Simulation summary

We ran MACE-MPA-0 (machine-learned potential) on AgCu4NiSn2 (space group Pmm2) (-2% uniaxial strain along [010]) and found that its strain-induced change in total energy is 1.468 meV atom⁻¹ and its axial stress under uniaxial loading (tensile positive) is -1.644 GPa.

When orthorhombic Ni3PdPt (space group Imm2) is calculated with MACE-MPA-0 (machine-learned potential) (remark: without LO-TO splitting), the maximum zone-center phonon frequency (no LO-TO splitting) is 224 cm-1.

When rosiaite-type O6PbSb2 is calculated with DFT-LDA, the theoretical Eg is 1.86 eV. Experiment gives it a band gap of 3.54 eV (powder, UV-vis diffuse reflectance).

We ran DFT-LDA on orthorhombic CoCuIrTi (space group Pmmm) (remark: doubtful: it includes the strain energy of another functional's geometry) and found that its formation enthalpy is -0.41 eV per atom.

When hexagonal SrNiO3 (space group P63/mmc) is calculated with HSE06 hybrid DFT, the lattice constant a is 5.385 Å, the c is 4.733 Å, the density is 5.430 g cm⁻³, the average nearest-neighbour interatomic distance is 2.016 Å, the d_min(Sr–first shell) is 2.696 Å and the longest Sr bond length in the first coordination shell is 2.909 Å. In the lab, it shows a = 5.354, c = 4.856 Å (powder X-ray diffraction).

We ran DFT (PBEsol) on monoclinic C2Cr3MoNb (space group Cm) and found that its theoretical Eg is 0.00 eV.

When tetragonal AlInIr2Mg2Ti2 (space group P-4m2) is calculated with evGW0@r²SCAN, the theoretical Eg is 1.24 eV.

We ran DFT (PBEsol) on monoclinic Au3Fe3Mn2Pt4 (space group P2/m) and found that its net spin moment is 0.94 μ_B/atom.

We ran r²SCAN+rVV10 on CTe2 (space group P42/mnm) and found that its volume is 35.7 Å³/atom.

When Hf7AlC2N2 (space group Pmm2) (at 12 GPa) is calculated with PET-OMat-S (machine-learned potential), the volume is 14.5 Å³/atom.

We ran DFT-LDA on Ti4Ge2SnPb (space group P2/m) and found that its DOS near EF (about ±0.2 eV) is 0.641 states/eV per atom.

We ran GAM on tetragonal H6NaPrRu (space group P4_2/mmc) and found that its theoretical Eg is 0.00 eV.

We ran DFT-LDA on trigonal MnV2 (space group P-3m1) and found that its theoretical Eg is 0.00 eV.

We ran r²SCAN+SOC on triclinic HfIn2Nb3 (space group P1) and found that its DOS near EF (about ±0.4 eV) is 0.730 states/eV per atom.

We ran PET-OMat-S (machine-learned potential) on tetragonal Al5Co4Pt (space group P4/m) and found that its compression modulus is 170 GPa.

When trigonal Co6Ge4Pt (space group P3m1) is calculated with HSE06 hybrid DFT, the net spin moment is 0.83 μ_B/atom.

When orthorhombic Ba2SnZn (space group Imm2) is calculated with r²SCAN+SOC (remark: doubtful: it includes the strain energy of another functional's geometry), the formation enthalpy is -0.47 eV per atom.

When tetragonal CsNSi (space group P4/nmm) is calculated with r²SCAN+SOC, the volume is 33.3 Å³/atom.

When trigonal AsRh3Zn2 (space group P-3m1) (on the lattice of Rh3Zn2Sb) is calculated with PBEsol+SOC, the DOS near EF (about ±0.2 eV) is 0.399 states/eV per atom.

We ran mBEEF on Gd2MoO6 (space group I-42m) and found that its net spin moment is 1.56 μ_B/atom.

When trigonal Co5Ge2Ni2Si2 (space group P3m1) (-1% uniaxial strain along [11-20]) is calculated with DFT (PBEsol), the lattice constant a is 3.859 Å, the c is 9.727 Å, the density is 8.191 g cm⁻³, the average nearest-neighbour interatomic distance is 2.307 Å, the d_min(Si–first shell) is 2.228 Å and the longest Si bond length in the first coordination shell is 2.660 Å.

We ran r2SCAN meta-GGA on HfMo7 (space group P4/mmm) and found that its volume is 16.2 Å³/atom.

We ran PET-OMAD-S+D3(BJ) (machine-learned potential) on HfMo2O8 (space group P-3m1) and found that its volume is 15.7 Å³/atom.

When cubic As2Ge (space group Pa-3) is calculated with r2SCAN meta-GGA, the density is 5.934 g cm⁻³, the average nearest-neighbour interatomic distance is 2.469 Å, the lattice constant a is 6.291 Å and the average distance from the As site to the atoms in its nearest-neighbour shell is 2.382 Å.